Computed values

Crystal	Symmetry	System	Functional	Remark	Result	expt.
Al1 Co2 Ga1	P4/mmm, No. 123	under uniaxial strain of +2% in the [110] direction	DFT-PBEsol	-	unit cell dimension a 2.863 Å; c-axis length 5.591 Å; density 7.775 g/cm^3; avg. NN distance r_NN 2.442 Å; minimum distance from Ga to its nearest neighbors 2.440 Å; distance from gallium to the furthest atom in its first coordination sphere 2.474 Å	-
Ir1 Si8 Ti7	Pm, No. 6	(001)-plane biaxial strain: +1%	DFT-PBE	-	density of states within about 0.4 eV of the Fermi energy 0.490 states/eV per atom	-
Ge3 O8 Sn1	P2, No. 3	under uniaxial strain of -1% in the [001] direction	DFT-PBEsol	-	frequency of the lowest Γ-point optical mode (negative values denote imaginary frequencies) 161.1 cm⁻¹; mean high-frequency relative permittivity 4.620; directionally averaged long-wavelength refractive index 2.150	-
Al2 C4 Nb3 Ti3	P3m1, No. 156	under uniaxial strain of -1% in the [11-20] direction	DFT-PBE	-	density of states within about 0.4 eV of the Fermi energy 0.318 states/eV per atom	-
Cu2 Ru1 Ta1	P4/mmm, No. 123	-	PET-OMat-S (machine-learned potential)	-	K_0 202 GPa	-
Co1 Cu1 H4 O4	P-1, No. 2	under uniaxial strain of -1.6% in the [100] direction	rVV10	-	mean atomic volume 8.2 A^3/atom	-
Sr3ZrHf2O9	P4/mmm	+1.5% biaxial strain in the (001) plane	DFT-PBEsol	-	relative change in the (001) interplanar spacing -0.600 %	-
γ-CuI	F-43m	-	revTPSS	-	Poisson's ratio (Hill) 0.356; isotropic aggregate V_P 3.262 km/s; polycrystalline transverse sound velocity 1.541 km/s; Debye temperature (elastic) 172.3 K	longitudinal speed of sound = 2.797 km/s (zincblende, single crystal, 300 K, Hill average of single-crystal constants, ultrasonic pulse), Debye temperature = 181 K (zincblende)
Al1 As3 Ga2	Imm2, No. 44	(001)-plane biaxial strain: +1%	SevenNet-l3i5 (machine-learned potential)	-	mean atomic volume 24.0 A^3/atom	-
CuAu-ordered GaAlAs2	-	(001)-plane biaxial strain: -1%	DFT (LDA)	-	E(ε) − E(0) 1.686 meV per atom; average in-plane stress (σ_xx + σ_yy)/2 (tensile > 0) -1.228 GPa	-
Bi1 Mn1 O2 S1	P4mm, No. 99	-	MACE-MPA-0 (machine-learned potential)	doubtful: it relaxed to a cell whose proportions differ from the given one's by over 8%	frequency of the lowest Γ-point optical mode (negative values denote imaginary frequencies) 77.61 cm⁻¹	-
Cl4 Zr1	C2/c, No. 15	-	RPBE	doubtful: it includes the strain energy of another functional's geometry	E_form -1.78 eV per atom	Cl4 Zr1 (P2/c): formation enthalpy = -981.1 kJ/mol
CsGeI2Br	Fmmm	-	PET-OMat-S (machine-learned potential)	-	E_form -1.00 eV per atom	-
Cl2 Gd2 O7 Ta2	C2/m, No. 12	-	PBE+U	-	mean atomic volume 14.7 A^3/atom	-
Cl4 Cu1 Mg1	-	2D sheet	DFT-PBE	-	avg. NN distance r_NN 2.418 Å; thickness d from the bottommost to the topmost atom 2.766 Å; unit cell dimension a 3.663 Å; unit-cell edge length b 6.124 Å; average distance from the Cu site to its 6 nearest neighbors 2.469 Å	-
Co2 Ni1 Si2 V1	Pmc21, No. 26	(001)-plane biaxial strain: +0.8%	DFT-PBE	-	distance from cobalt to the furthest atom in its first coordination sphere 2.287 Å; relative change in the (001) interplanar spacing -0.899 %	-
C2 Nb1 Ta1	Imm2, No. 44	-	DFT-PBE	-	density of states within about 0.2 eV of the Fermi energy 0.807 states/eV per atom; Fermi-surface average of v_F 3.260 10⁵ m/s	-
Hg1 Mg6 Te7	R3m, No. 160	-	DFT (LDA)	-	E_form -0.73 eV per atom	-
goethite (HFeO2)	-	-	DFT-PBE	not the ground state; doubtful	net magnetic moment μ 1.03 μB per atom	-
Ge1 Nb1 Si3 V3	Pm, No. 6	-	DFT-PBEsol	-	average distance from the V site to its 12 nearest neighbors 2.708 Å	-
Co3 Ta1	R-3m, No. 166	under uniaxial strain of +3% in the [0001] direction	DFT-PBE	-	unit cell dimension a 5.121 Å; c-axis length 19.30 Å; density 12.20 g/cm^3; avg. NN distance r_NN 2.496 Å; minimum distance from Co to its nearest neighbors 2.430 Å; distance from cobalt to the furthest atom in its first coordination sphere 2.691 Å	unstrained Co3 Ta1 (α, Cu3Au type, Pm-3m): density = 12.25 g/cm³ (X-ray density, metastable phase, X-ray diffraction); unstrained Co3 Ta1 (R-3m): a = 5.186, c = 18.87 Å (diffraction)
Li2 Nb1 O6 Ta1	R3, No. 146	(0001) in-plane biaxial strain of +2%, no out-of-plane cell relaxation	DFT-PBEsol	-	theoretical minimum direct band gap 3.434 eV	-
2H-GaAs	-	-	hybrid DFT (HSE06)	-	theoretical bandgap energy 1.01 eV	GaAs (phase not stated): band gap = 1.43 eV (near room temperature)
HgCdTe2	Ima2	-	MACE-MPA-0 (machine-learned potential)	-	mean atomic volume 36.9 A^3/atom	-